formula; symmetry; case; experimental value; functional; remark; result
rhombohedral Ga1 O3 Sc1; No. 155; -; -; GGA-PBE; -; volume per atom 11 A^3/atom
trigonal S2 Se1 Sn3; No. 164; +1% uniaxial strain along [11-20], other dimensions held; -; r²SCAN; -; computed bandgap energy 0.0 eV
trigonal Cd1 S1 Se1 Zn1; No. 156; -3.6% uniaxial strain along [0001]; Cd0.5Zn0.5S0.5Se0.5 (wurtzite, P63mc): band gap 2.45 eV (film, 300 K, optical transmission); LDA; -; computed lowest direct bandgap 1.208 eV
tetragonal O3 Sr1 Zr1; No. 99; -; O3 Sr1 Zr1 (Pnma): formation enthalpy -1767.3 kJ/mol (298 K); r²SCAN; -; E_form -3.6 eV atom⁻¹
trigonal Mg3 Se4 Zn1; No. 156; -; -; GGA-PBEsol; -; computed bandgap energy 1.9 eV
SiO2; P6422; +1.6% biaxial strain in the (0001) plane, other dimensions held; -; non-SCC DFTB (tight binding); -; wavenumber of the lowest-lying optical phonon at the Brillouin zone centre (negative if imaginary) 70.83 cm⁻¹
hexagonal BaI2; -; -; -; HSE06@PBE; -; computed bandgap energy 3.9 eV
NaV2S4; P2/m; -; -; MACE-MPA-0 (machine-learned potential); without LO-TO splitting; highest Γ-point phonon frequency 331 cm⁻¹
Sb2Te3; R-3m; at 3 GPa; Sb2Te3 (R-3m) at ambient pressure: volume 31.97 Å³/atom (302 K, diffraction); PBE+D3(BJ); -; volume per atom 30 A^3/atom
RbN2; I4/mmm; on the lattice of CsN2; -; GGA-PBEsol; without LO-TO splitting; highest Γ-point phonon frequency 1937 cm⁻¹
beta-brass (CuZn); Pm-3m; -; "shear modulus 36.9 GPa (298 K, Hill average of single-crystal elastic constants, ultrasonic), C11 140 GPa (0 K, ultrasonic pulse-echo down to 4.2 K), C12 109.7 GPa (single crystal), C44 82.4 GPa (experiment), Poisson's ratio 0.356 (298 K, adiabatic, Hill average of single-crystal elastic constants, ultrasonic); CuZn (bcc): Young's modulus 98.067 GPa (polycrystal)"; MACE-MPA-0 (machine-learned potential); -; "Voigt–Reuss–Hill shear modulus 33.89 GPa; Hill Young's modulus EH 92.35 GPa; stiffness matrix element C11 120.8 GPa; stiffness matrix element C12 107.4 GPa; stiffness matrix element C44 83.73 GPa; Poisson's ratio νH in the Hill approximation 0.362"
tetragonal F2 Na4 Se2 Sr1; No. 123; -; -; PBE+D3(BJ); -; E_form -1.8 eV atom⁻¹
α-Si3N4; -; +2.4% biaxial strain in the (10-10) plane, other dimensions held; unstrained Si3N4 (P31c): optical gap 5.6 eV (powder, diffuse reflectance edge); HSE06@PBE; -; computed bandgap energy 5.9 eV
InScAl2N4; P3m1; +1% biaxial strain in the (10-10) plane; -; r²SCAN; -; "hole conductivity effective mass (directional harmonic mean) 0.822 m0; E_strained − E_unstrained 2.376 meV per atom; direction-averaged in-plane stress σip (positive for tension) 2.989 GPa"
trigonal Ga1 In1 P2; No. 156; +1.6% uniaxial strain along [0001]; -; GFN1-xTB (tight binding); -; volume per atom 24 A^3/atom
hexagonal Al1 Ga1 O6 Sc2; No. 187; -; -; LDA; doubtful: it includes the strain energy of another functional's geometry; E_form -3.3 eV atom⁻¹